{"compound": "AlBiF6", "space_group": "R-3, rhombohedral", "system": "on the lattice of BiGaF6", "method": "DFT-HSE06", "calculated direct gap Eg,dir [eV]": 7.256}
{"compound": "Zn2SrAs2", "space_group": "P-3m1, trigonal", "method": "HSE06@PBE", "calculated direct gap Eg,dir [eV]": 1.094}
{"compound": "ordered GaSe0.75S1.25", "space_group": "P1, triclinic", "method": "DFT-HSE06", "calculated direct gap Eg,dir [eV]": 1.957}
{"compound": "TeSe2", "space_group": "C2, monoclinic", "system": "+0.8% uniaxial strain along [010]", "method": "optB86b-vdW", "remark": "doubtful: it relaxed to a cell whose proportions differ from the given one's by over 8%", "calculated direct gap Eg,dir [eV]": 0.269}
{"compound": "Mg2ZnN2", "space_group": "I4/mmm", "system": "+2% uniaxial strain along [100]", "method": "PBE0-1/3", "calculated direct gap Eg,dir [eV]": 2.664}
{"compound": "SiN2", "space_group": "Pa-3", "system": "-1.2% biaxial strain in the (001) plane", "method": "DFT-HSE06", "calculated direct gap Eg,dir [eV]": 7.348}
{"compound": "RbMg3ZnPAs2", "space_group": "Pmm2", "method": "r²SCANh", "calculated direct gap Eg,dir [eV]": 2.021}
{"compound": "α-GeSe", "lab value": "smallest direct gap 1.21 eV (orthorhombic layered, 300 K, photoreflectance)", "method": "DFT-HSE06", "calculated direct gap Eg,dir [eV]": 1.430}